{"formula": "As4GaIn3", "sg": "R3m", "case": "same cell size and shape as In3GaP4", "measured": "unstrained As4GaIn3 (alloy, F-43m): band gap 0.57 eV (13 K, photoluminescence)", "xc": "r2SCAN", "theoretical band gap [eV]": 0.46}